1. tetragonal Br2ClInMg (space group P4/mmm): SevenNet-0 (machine-learned potential) mean atomic volume 29 Å³ per atom
2. MoCo2B4 (space group Immm): optB88-vdW mean atomic volume 8 Å³ per atom; vs lab value: volume 8.34 Å³/atom (diffraction)
3. Ba2Zn2BiSbF2 (space group P4mm): DFT-PBEsol mean atomic volume 24 Å³ per atom
4. TaCuZn2 (space group P4/mmm): r2SCAN+SOC mean atomic volume 14 Å³ per atom
5. tetragonal InRu2Y3 (space group P4/mmm), +2% biaxial strain in the (110) plane: BEEF-vdW mean atomic volume 23 Å³ per atom
6. Ag2Si (space group P4/nmm): LAK mean atomic volume 19 Å³ per atom
7. Ti2Co3Cu (space group R-3m): SevenNet-l3i5 (machine-learned potential) mean atomic volume 13 Å³ per atom
8. tetragonal MnN (space group I4/mmm): DFT-PBEsol mean atomic volume 8 Å³ per atom
9. tetragonal CoSiY (space group P4/nmm): SOGGA mean atomic volume 17 Å³ per atom
10. Mg2Li (space group C2/c): r2SCAN+SOC mean atomic volume 21 Å³ per atom
11. tetragonal Au2Ge2Y (space group I4/mmm), at 6 GPa: PET-OMat-S (machine-learned potential) mean atomic volume 19 Å³ per atom
12. trigonal Cd3Mg3S4Te2 (space group P3m1): DFT-r2SCAN mean atomic volume 27 Å³ per atom
13. monoclinic S2SeTeZn4 (space group Cm), +1.2% uniaxial strain along [100]: DFT-HSE06 mean atomic volume 23 Å³ per atom
14. rhombohedral Ir3VY2 (space group R-3m): HSE12s mean atomic volume 18 Å³ per atom
15. pyrite-type PdSe2, at 16 GPa: SG4 mean atomic volume 17 Å³ per atom; vs lab value: PdSe2 (Pbca) at ambient pressure: volume 21.20 Å³/atom (diffraction)
16. tetragonal AlGaPSb (space group P-4m2), at 1.5 GPa: DFT-r2SCAN mean atomic volume 24 Å³ per atom
17. hexagonal-diamond Ge (space group P63/mmc): rSCAN mean atomic volume 23 Å³ per atom; vs lab value: Ge (Fd-3m): volume 22.64 Å³/atom (298 K, diffraction)
18. trigonal Ga2GeO6Zn (space group P-3m1): BEEF-vdW mean atomic volume 12 Å³ per atom
19. tetragonal ordered MgS0.8Te0.2 (space group I-4m2), +1.5% biaxial strain in the (001) plane: DFT-PBEsol mean atomic volume 25 Å³ per atom
20. hexagonal Cu3Ge (space group P63/mmc): WC mean atomic volume 12 Å³ per atom
21. FeAuF6 (space group R-3), -1.6% biaxial strain in the (10-10) plane: DFT-PBEsol mean atomic volume 14 Å³ per atom
22. cubic AsCu3S4 (space group P-43m), +2% uniaxial strain along [110]: HISS mean atomic volume 18 Å³ per atom; vs lab value: unstrained AsCu3S4 (Pmn21): volume 18.27 Å³/atom (diffraction)
23. orthorhombic PdV4 (space group Fmmm): DFT-HSE06 mean atomic volume 13 Å³ per atom
24. cubic AuFe4Sc (space group F-43m): r2SCAN+rVV10 mean atomic volume 14 Å³ per atom